First-principles data

With r²SCAN, we obtain for Ta₃Pd (Cmmm) a DOS near EF (about ±0.2 eV) of 0.931 states/eV per atom and a ⟨vF⟩ of 4.154 10⁵ m/s. With SG4, we obtain for Bi substituting for Cu in CuO (P42/mmc) (1 in 16) (remark: doubtful: it includes the strain energy of another functional's geometry) an energy of substitution of 0.09 eV. With SG4, we obtain for Pd6Cu2Ge (C2/m) a DOS near EF (about ±0.4 eV) of 0.593 states/eV per atom. Calculations on Sb substituting for Si (next to 4 Ni, 2 Rh and 4 Si) in RhNiSi2 (P4mm) (1 in 16) with AM05 yield a DOS near EF (about ±0.4 eV) of 0.340 states/eV per atom. With GGA-PBEsol, we obtain for Ca3Au3PSb2 (P-62m) a heat of formation of -0.76 eV atom⁻¹. With PET-OMat-S (machine-learned potential), we obtain for a neutral Se vacancy (site 1 of 5) in Zn6Se5Te (Cm) (36-atom cell, from the pure elements) a defect formation enthalpy ΔHf of 3.23 eV. Calculations on a V_Ba⁰ center (next to 6 S) in Ba₃OS₂ (P3̄m1) (24-atom cell) with r²SCAN yield an average outward displacement of the defect's nearest neighbors of 0.146 Å and a maximum atomic displacement in the host lattice of 0.146 Å. With EV93, we obtain for Sr2InSbO6 (P21/c) a theoretical widest band gap in the vicinity of the Fermi level of 2.353 eV and a theoretical ε(lowest unoccupied) − ε(highest occupied) of 2.353 eV. Measurements on it find a band gap of 4.2 eV (powder, diffuse reflectance). Calculations on Lu₃NiGa₂In₃ (P6̄2m) with PBEsol+DMFT yield a theoretical electronic band gap of 0.00 eV. Calculations on Zr₃Au₃Cu₂ (P6̄2m) with r²SCAN yield a DOS near EF (about ±0.2 eV) of 0.933 states/eV per atom. With r2SCAN+D3(BJ), we obtain for a V_Cs⁰ center in CsNa₂As (Pmmn) (32-atom cell, from the pure elements) a defect formation enthalpy ΔHf of 1.91 eV. With r²SCAN, we obtain for Al₂InSi₃C₃N₃ (P31m) a calculated density of 4.145 g/cm3, a nearest-neighbor distance averaged over all atoms of 1.863 Å, a lattice parameter a of 5.449 Å, a unit-cell edge length c of 5.159 Å, a mean separation ⟨d⟩ between aluminum and its 4 closest neighbors of 1.910 Å and a mean separation ⟨d⟩ between indium and its 4 closest neighbors of 2.160 Å.